monoclinic Ag2MgGeTe4 (Pc), (011) surface plane by r2SCAN+rVV10 => surface formation energy 0.31 J/m²
orthorhombic molybdenum trioxide (Ima2) by r2SCAN+U => density ρ 4.32 g cm⁻³ [lab value: MoO3 (molybdite, Pnma): density 4.72 g/cm³]
trigonal Li7Si2 (P-3m1), (01-11) surface plane by DFT (r2SCAN) (remark: perhaps lowered by a distortion) => surface formation energy 0.69 J/m²
cubic Ac4As3 (Pm-3m) by linear response in r2SCAN => electron-phonon mass enhancement parameter λ 0.24
CuHgCdInTe4 (I-4), temperature: 300 by Boltzmann equation in r2SCAN => BTE-calculated mean phonon thermal conductivity κph at room temperature using the r²SCAN functional 1.86 W/(m K), smallest eigenvalue of the κL tensor at room temperature (r2SCAN-BTE) 1.59 W/(m K), r2SCAN Boltzmann-transport lattice thermal conductivity anisotropy (highest/lowest direction) at room temperature 1.25, average relative linewidth ⟨Γ/ω⟩ at room temperature from the r2SCAN phonon Boltzmann equation 3.05 %, off-diagonal fraction κOD/κL at room temperature (BTE, r2SCAN) 4.27 %
LaZnAlP2O (R3m) by hybrid DFT (HSE06) => ΔEf -1.60 eV/atom
orthorhombic Ti4NbC3N2 (Immm) by DFT (r2SCAN) => net magnetic moment μ 0.00 μB per atom
hexagonal BaAl2O4 (P63) by DFT (r2SCAN) => volume per atom 14.9 A^3/atom [lab value: volume 14.95 Å³/atom (diffraction)]